Simulation summary

4H-ZnS (P63mc) / PBE / computed max. energy gap near E<sub>F</sub> 2.052 eV / computed HOMO-LUMO gap 2.052 eV; vs measured: band gap 3.85 eV (4H)
Zr<sub>3</sub>S<sub>4</sub>Se<sub>2</sub>, neutral V<sub>Se</sub> in a sheet, supercell of 27 atoms / HSE06 / computed max. energy gap near E<sub>F</sub> 1.375 eV / computed HOMO-LUMO gap 0.392 eV / highest spin moment of any atom 0.200 Bohr magnetons
cubic InP (F-43m, No. 216), neutral V<sub>In</sub>, supercell of 32 atoms / PBEsol (remark: doubtful: the moment doesn't fit the electron count, so bands are partly filled on this k-mesh) / computed max. energy gap near E<sub>F</sub> 0.474 eV / computed HOMO-LUMO gap 0.000 eV; vs measured: undoped InP (F-43m): band gap 1.42 eV
ordered Sc<sub>0.25</sub>In<sub>0.75</sub>N (P4/mmm, No. 123), neutral In<sub>Sc</sub>, -3% biaxial strain in the (001) plane, 32-atom supercell / PBEsol / computed max. energy gap near E<sub>F</sub> 0.287 eV / computed HOMO-LUMO gap 0.287 eV
Sc<sub>3</sub>AlO<sub>6</sub> (R3, No. 146) / PBEsol / computed max. energy gap near E<sub>F</sub> 4.397 eV / computed HOMO-LUMO gap 4.397 eV
GeSi<sub>2</sub>O<sub>6</sub> (C2, No. 5) / LDA / computed max. energy gap near E<sub>F</sub> 4.611 eV / computed HOMO-LUMO gap 4.611 eV
PbHg<sub>2</sub>Zn<sub>3</sub>Se<sub>6</sub> (Cm, No. 8), As<sub>Se</sub> (site 6 of 6), with 8.33% arsenic / r2SCAN / computed max. energy gap near E<sub>F</sub> 1.172 eV / computed HOMO-LUMO gap 0.000 eV
ordered W<sub>0.5</sub>Mo<sub>0.5</sub>SSe (P3m1, No. 156), biaxially strained by +1.5% in the (0001) plane / HSE06 / computed max. energy gap near E<sub>F</sub> 1.123 eV / computed HOMO-LUMO gap 1.123 eV; vs measured: W0.5Mo0.5SSe (alloy, P63/mmc): optical gap 1.74 eV (nanostructure, UV-Vis absorbance)
ordered In<sub>0.5</sub>Al<sub>0.5</sub>N (P3m1, No. 156), Cd<sub>In</sub>, (0001) biaxial strain ε<sub>∥</sub> = +1.5% (ordered-cell indexing), 1 of 9 sublattice sites / r2SCAN+rVV10 / computed max. energy gap near E<sub>F</sub> 1.164 eV / computed HOMO-LUMO gap 0.000 eV; vs measured: In0.5Al0.5N (alloy, wurtzite, P63mc): optical gap 2.56 eV (film, sputtered on sapphire, degenerate n-type 10^20-10^21 cm-3, Burstein-Moss shifted)
LiYSe<sub>2</sub> (R-3m, No. 166) / HSE03 / computed max. energy gap near E<sub>F</sub> 2.205 eV / computed HOMO-LUMO gap 2.205 eV
ordered Ga<sub>0.5</sub>Al<sub>1.5</sub>O<sub>3</sub> (R3, No. 146), Sn<sub>Al</sub> (site 2 of 3), with 16.7% tin / r2SCAN+D3(BJ) / computed max. energy gap near E<sub>F</sub> 2.784 eV / computed HOMO-LUMO gap 0.000 eV; vs measured: Ga0.5Al1.5O3 (alloy, R-3c): band gap 7.88 eV (film, XPS energy-loss onset)
ScInAlN<sub>3</sub> (P3m1, No. 156), neutral H<sub>i</sub>, supercell of 24 atoms / PBE / computed max. energy gap near E<sub>F</sub> 1.662 eV / computed HOMO-LUMO gap 0.000 eV
ScInGa2O6 (P3m1), neutral O vacancy (next to 4 Ga), 30-atom cell / PBE / computed max. energy gap near E<sub>F</sub> 1.045 eV / computed HOMO-LUMO gap 0.509 eV
Pb<sub>6</sub>S<sub>5</sub>Se (P-3m1, No. 164) / r2SCAN / computed max. energy gap near E<sub>F</sub> 0.547 eV / computed HOMO-LUMO gap 0.547 eV
Ga<sub>2</sub>AlP<sub>2</sub>As (P3m1, No. 156) / LDA / computed max. energy gap near E<sub>F</sub> 1.389 eV / computed HOMO-LUMO gap 1.389 eV
Cu<sub>3</sub>In<sub>2</sub>AlO<sub>6</sub> (C2/m, No. 12) / B3LYP+D3(BJ) / computed max. energy gap near E<sub>F</sub> 2.458 eV / computed HOMO-LUMO gap 2.458 eV
InGa3Al2N6 (P-4m2), C substituting for N (site 3 of 3), 16.7% C / r2SCAN+D4 (remark: doubtful) / computed max. energy gap near E<sub>F</sub> 0.432 eV
ordered Ge<sub>1.5</sub>Si<sub>1.5</sub>N<sub>4</sub> (R3, No. 146) / PBE / computed max. energy gap near E<sub>F</sub> 3.217 eV / computed HOMO-LUMO gap 3.217 eV
ordered BiSbSe<sub>0.5</sub>Te<sub>2.5</sub>, neutral V<sub>Bi</sub> (next to 1 Se and 5 Te) in a sheet, supercell of 20 atoms / PBEsol / computed max. energy gap near E<sub>F</sub> 0.515 eV / computed HOMO-LUMO gap 0.000 eV
ordered In<sub>0.5</sub>Ga<sub>0.5</sub>N (P-4m2, No. 115), -0.5% biaxial strain in the (001) plane, indexed on the ordered cell / PBE / computed max. energy gap near E<sub>F</sub> 0.342 eV / computed HOMO-LUMO gap 0.342 eV; vs measured: In0.5Ga0.5N (alloy, wurtzite, P63mc): band gap 1.75 eV (film, 295 K, optical absorption)
SnO<sub>2</sub> (Cmmm, No. 65), biaxially strained by +1% in the (110) plane / PBEsol / computed max. energy gap near E<sub>F</sub> 0.758 eV / computed HOMO-LUMO gap 0.758 eV; vs measured: unstrained SnO2 (rutile, P42/mnm): band gap 3.7 eV (0 K)
B<sub>6</sub>N<sub>5</sub>P (R3, No. 146), neutral B<sub>P</sub>, supercell of 48 atoms / HSE06@PBE / computed max. energy gap near E<sub>F</sub> 3.120 eV / computed HOMO-LUMO gap 1.338 eV / net μ<sub>spin</sub> per cell 2 Bohr magnetons / highest spin moment of any atom 0.188 Bohr magnetons
ordered Ga<sub>0.75</sub>Al<sub>0.25</sub>N (P-43m, No. 215) / PBEsol / computed max. energy gap near E<sub>F</sub> 2.316 eV / computed HOMO-LUMO gap 2.316 eV; vs measured: Ga0.75Al0.25N (alloy, amorphous): optical gap 4.1 eV (film, from transmission cutoff near 300 nm, UV-visible transmission)
θ-Al<sub>2</sub>O<sub>3</sub>, neutral V<sub>O</sub> (site 3 of 3), supercell of 30 atoms / PBE / computed max. energy gap near E<sub>F</sub> 3.594 eV / computed HOMO-LUMO gap 3.594 eV; vs measured: undoped Al2O3 (θ, C2/m): band gap 7.4 eV
monoclinic NaOH, Sr<sub>Na</sub>, 1 out of 16 / PBE / computed max. energy gap near E<sub>F</sub> 2.547 eV / computed HOMO-LUMO gap 0.000 eV
ordered Sc<sub>0.25</sub>Al<sub>0.75</sub>N (Pm-3m, No. 221), neutral V<sub>Al</sub>, supercell of 32 atoms / HSE06 (remark: doubtful: the moment doesn't fit the electron count, so bands are partly filled on this k-mesh) / computed max. energy gap near E<sub>F</sub> 2.973 eV / computed HOMO-LUMO gap 0.000 eV / net μ<sub>spin</sub> per cell 2.229 Bohr magnetons / highest spin moment of any atom 0.172 Bohr magnetons
CuPt-ordered Ga2PAs (R3m) / WC / computed max. energy gap near E<sub>F</sub> 0.439 eV / computed HOMO-LUMO gap 0.439 eV; vs measured: Ga2PAs (alloy, F-43m): band gap 2.0 eV (300 K)
Ag3In2BiO6 (C2/m) / PBE / computed max. energy gap near E<sub>F</sub> 1.911 eV / computed HOMO-LUMO gap 1.911 eV
Ga<sub>3</sub>P<sub>2</sub>As (P3m1, No. 156), neutral V<sub>Ga</sub> (next to 4 P), supercell of 24 atoms / PBEsol / computed max. energy gap near E<sub>F</sub> 0.835 eV / computed HOMO-LUMO gap 0.000 eV
SnSi<sub>13</sub> (R3, No. 146) / PBEsol / computed max. energy gap near E<sub>F</sub> 0.473 eV / computed HOMO-LUMO gap 0.473 eV
ordered Mo<sub>0.5</sub>W<sub>0.5</sub>Se<sub>2</sub>, sheet / HSE06 / computed max. energy gap near E<sub>F</sub> 2.099 eV / computed HOMO-LUMO gap 2.099 eV
ordered Ta<sub>0.75</sub>Nb<sub>0.25</sub>NO (Cm, No. 8) / HSE06@PBE / computed max. energy gap near E<sub>F</sub> 3.394 eV / computed HOMO-LUMO gap 3.394 eV